ReMo3 (P4/mmm), neutral molybdenum vacancy (next to 8 Mo), 32-site supercell, μ_Re at the Re-rich limit | PET-OMAD-S (machine-learned potential) | formation energy 2.36 eV
AgLi, (001) thin film, approximately 9 Å thick, with Pd on the outermost Ag sites | PBE | work function 3.53 eV
Al4TeSeS2 (P3m1) | PBE+D3(BJ) | lattice constant a 3.728 Å | lattice constant c 16.17 Å
beta-GaS (P63/mmc), Ge substituting for Ga, under +0.8% of biaxial strain in the (0001) plane, 1 in 16 | PBE+D3(BJ) (remark: doubtful: the moment doesn't fit the electron count, so bands are partly filled on this k-mesh) | net spin moment of the cell 0.555 μB | largest spin moment on one atom 0.075 μB
Bi2Sb4Te5Se4, two-dimensional (2D) nanosheet | r2SCAN (remark: doubtful) | ionization potential 5.45 eV
MoAlB MAB phase (Cmcm), N substituting for B, 1 in 10 | r2SCAN | substitution energy 3.17 eV
Gd2LuScO6 (P21/c) | SevenNet-l3i5 (machine-learned potential) | shear modulus (Hill average) 69.15 GPa | Young's modulus (Hill average) 180.2 GPa | highest zone-centre vibration of the computed cell 625.8 cm⁻¹ | energy of mixing from GdScO3 and GdLuO3 in the Pnma structure 4.469 meV/atom | Poisson's ratio (Hill average) 0.303 | longitudinal speed of sound in a polycrystal 5.581 km/s
NiCoSi4(1 0 1) surface (P4/mmm), 12.3 Å thick layer | PBEsol | surface energy 1.56 J/m²
NbTaO5 (Pm), neutral interstitial hydrogen, 28-atom supercell, elemental reference states | PBE | formation energy 2.41 eV
ordered PbTe0.5S0.5(11-20) surface (R-3m), 6.5 Å thick layer | r2SCAN | ionization potential 4.46 eV
MoRuN2 (P63/mmc), Sn substituting for Mo, 25% Sn | r2SCAN | density of states within about 0.4 eV of the Fermi level 0.658 states/eV per atom
WNbGeSi3(0 1 0) surface (Amm2), 4.6 Å thick layer | PBEsol | surface energy 2.18 J/m²
SiO2(0 1 0) surface (Cc), 4.4 Å thick layer | LDA | theoretical band gap 5.53 eV [measured: bulk SiO2 (phase not stated): band gap 9.0 eV (300 K)]
orthorhombic SiS2 | PBE+D3(BJ) | lattice constant a 5.394 Å | lattice constant b 9.551 Å | lattice constant c 5.520 Å [measured: a = 5.564 Å (structure determination, on the paper's own axes)]
ordered InSe0.5S0.5 (P63mc), two-dimensional (2D) nanosheet, 1-layer | PBE+D3(BJ) (remark: doubtful) | ionization potential 6.31 eV
Ti2Ag (I4/mmm), neutral Ti-on-Ag antisite, under +2% of biaxial strain in the (001) plane, 27-atom cell, Ti-rich | PBEsol | formation energy 0.61 eV
ordered TaAs0.5P0.5(1 0 0) surface (Imm2), 8.4 Å thick layer | PET-MAD-S 1.6 (machine-learned potential) | surface energy 2.58 J/m²
HfTi3O8 (Pm) | PBEsol | mean distance from Ti to its 5 nearest neighbours 1.901 Å
TaP(11-20) surface (P-6m2), 9.9 Å thick layer | WC | density of states within about 0.2 eV of the Fermi level 0.471 states/eV per atom
Sc3ThAs4 (Pm-3m), neutral scandium-on-thorium antisite, simulation box of 32 atoms | r2SCAN+rVV10 | density of states within about 0.4 eV of the Fermi level 0.244 states/eV per atom
AlInAsSb (R3m), neutral indium-on-aluminum antisite, 28-atom supercell, elemental reference states | PBE | formation energy 0.06 eV
ScKBr4(0 1 0) surface (Cmmm), 15.9 Å thick layer | MACE-MPA-0 (machine-learned potential) | surface energy 0.02 J/m²
Al2S3 (R-3c), (0001) surface, 8.2 Å film | WC (remark: doubtful: it includes the strain energy of another functional's geometry) | surface energy 0.14 J/m²
GaAl2Sc3N6 (C2/m) | MACE-MPA-0 (machine-learned potential) | shear modulus (Hill average) 127.9 GPa | Young's modulus (Hill average) 318.2 GPa | highest zone-centre vibration of the computed cell 616.3 cm⁻¹ | energy of mixing from ScAlN2 and ScGaN2 in the P4/mmm structure -1.178 meV/atom
GeSi5(1 0 0) surface (Imm2), H-terminated 3.9 Å slab | r2SCAN | distance between the film's outermost nuclei other than H 1.918 Å | shortest distance between two atoms other than H 2.340 Å
WMoO6 (P4mm), Ta substituting for Mo, 1 in 4 | PBE+U (remark: doubtful) | net spin moment of the cell 0.081 μB | largest spin moment on one atom 0.006 μB
Au (Fm-3m), (311) surface, 6.2 Å film | PBE | work function 5.15 eV [measured: Au (fcc, Fm-3m): work function 5.26 eV (He I UPS)]
BiSbSeTe2 (C2/m), sheet, 1 layer | PBE+D3 | hole mass (harmonic mean over directions) 0.731 m_e
VAlC2 (P63mc), neutral vanadium vacancy, simulation box of 32 atoms | revPBE (remark: doubtful) | net spin moment of the cell 0.135 μB | largest spin moment on one atom 0.028 μB
ordered InP0.5Sb0.5(11-20) surface (R3m), 6.7 Å thick layer | RPBE | ionization potential 4.77 eV
HfGeO4 (Pc) | MACE-MPA-0+D3(BJ) (machine-learned potential) | volume 10.5 Å³ per atom [measured: HfGeO4 (I41/a): volume 10.34 Å³/atom (diffraction)]
Cs2Y2Hg2Se3S3 (Cm) | MACE-MPA-0 (machine-learned potential) | shear modulus (Hill average) 12.30 GPa | Young's modulus (Hill average) 31.45 GPa | highest zone-centre vibration of the computed cell 284.0 cm⁻¹ | energy of mixing from CsYHgSe3 and CsYHgS3 in the Cmcm structure -0.592 meV/atom | Poisson's ratio (Hill average) 0.278 | longitudinal speed of sound in a polycrystal 2.788 km/s